Within r2SCAN+D3(BJ), BaBiFMg (P4/nmm) (-1% (001) biaxial strain) (remark: without LO-TO splitting) is found to have a maximum zone-center phonon frequency (no LO-TO splitting) of 279 cm^-1.
Within PET-OMAD-S (machine-learned potential), Hf3SnO8 (I-42m) (remark: without LO-TO splitting) is found to have a maximum zone-center phonon frequency (no LO-TO splitting) of 706 cm^-1.
MoNi3 (Pmmn) was studied in r2SCAN (remark: without LO-TO splitting), where its maximum zone-center phonon frequency (no LO-TO splitting) equals 276 cm^-1.
silver chloride (AgCl) (P6₃/mmc) was studied in HSE06 (remark: without LO-TO splitting), where its maximum zone-center phonon frequency (no LO-TO splitting) equals 219 cm^-1. As measured, AgCl (Fm-3m) has a highest zone-centre phonon of 105 cm⁻¹ (290 K, far-infrared reflection).